First-principles data

## Ba₇NaN₂ in No. 187
r2SCAN+rVV10 results
largest atomic moment: 0.47 μB
magnetisation: 0.00 T
size of the spin polarisation at Fermi level: 0.0 %
lead of parallel spins over the best other order: -152 meV per magnetic atom

## MnMgAs in No. 129
r²SCAN results
net magnetic moment: 0.0 μB per atom

## Mn4CrSe5 in C2221
r²SCAN results
net magnetic moment: 0.0 μB per atom

## ZnWO4 in P2/c
r2SCAN+rVV10 results
volume: 11 Å³ per atom
experiment: volume = 11.03 Å³/atom (diffraction)

## Ca2CdPb in Fm-3m
r²SCAN results
formation energy: -0.6 eV per atom

## WRb₂S₄ in No. 11
r²SCAN results
formation energy: -1.2 eV per atom

## ZnLi₂GeSe₄ in No. 82
r2SCAN+rVV10 results
calculated gap's slope with the logarithm of the volume: -0.09 eV
gap's slope with pressure: 2.2 meV per GPa
calculated least direct gap's slope with the logarithm of the volume: -2.17 eV

## CaRhAs in I41md
r²SCAN results
density: 5.78 g/cm³
cohesive energy: 4.44 eV/atom
states at Fermi level: 0.52 per eV per atom

## TlMnF3 in Pm-3m
r2SCAN+U fit to orders, Monte Carlo results
Néel temperature by the fit to orders: 66 K
experiment: Néel temperature = 76 K (cubic perovskite, magnetostriction temperature dependence)

## Gd2Th3C in R-3m
r²SCAN results
net magnetic moment: 0.0 μB per atom

## IrSn₂KS₆ in No. 12
r²SCAN results
density: 4.07 g/cm³
cohesive energy: 4.01 eV/atom

## TlRbTe in No. 11
r2SCAN+rVV10 results
volume: 40 Å³ per atom

## Co₂NiMgO₄ in No. 12
r2SCAN+U results
net magnetic moment: 0.5 μB per atom

## Mo₂Rb₃HBr₈ in No. 8
r2SCAN+U+rVV10 results
net magnetic moment: 0.0 μB per atom

## ScIBr₂ in No. 12
rev-vdW-DF2 results
volume: 33 Å³ per atom

## FeMgCsTe₃ in No. 63
r²SCAN results
formation energy: -0.8 eV per atom